DFT results

Within r2SCAN+rVV10, Zr5MnRh4 (space group P4/mmm) is found to have a volume of 17.2 Å^3/atom.

Within SCAN+rVV10, ZnO (-2.4% biaxial strain in the (10-10) plane) is found to have a volume of 11.5 Å^3/atom. As measured, unstrained ZnO (P63mc) has a volume of 11.80 Å³/atom (diffraction).

Within PBEsol, FeTe (space group I4/m) is found to have a volume of 19.5 Å^3/atom. When FeTe (P63/mmc) is measured, the volume is 17.67 Å³/atom (diffraction).

ordered Sn0.25Ge0.75S0.5Te0.5 (space group R-3m) was studied in MACE-MPA-0 (machine-learned potential), where its volume equals 24.8 Å^3/atom.

Within PBEsol, Co6IrGe4 (space group P3m1) is found to have a volume of 12.5 Å^3/atom.

CsHgTlCl6 (space group P312) was studied in HSE06, where its volume equals 35.7 Å^3/atom.

CaSnF6 (space group Fm-3m) was studied in PET-OMat-S (machine-learned potential), where its volume equals 19.4 Å^3/atom.

RuBi2 (space group Fm-3m) was studied in HSE06, where its volume equals 23.9 Å^3/atom.

ZnZrO3 (space group R3c) was studied in PET-OMat-S (machine-learned potential), where its volume equals 12.1 Å^3/atom.

Ag2MgSiO4 (space group I-4) was studied in PBEsol, where its volume equals 12.8 Å^3/atom.

Within HSE12, Ti2ZrRuN4 (space group P-6m2) is found to have a volume of 10.3 Å^3/atom.

Cs3Au2I (space group P4/mmm) was studied in vdW-DF2, where its volume equals 46.7 Å^3/atom.